Task: estimate the SevenNet-0 (machine-learned potential) result for L21 NbRu<sub>2</sub>Al.
Answer: volume 14.9 Å3/atom
In the lab, it shows a volume of 14.43 Å³/atom (diffraction).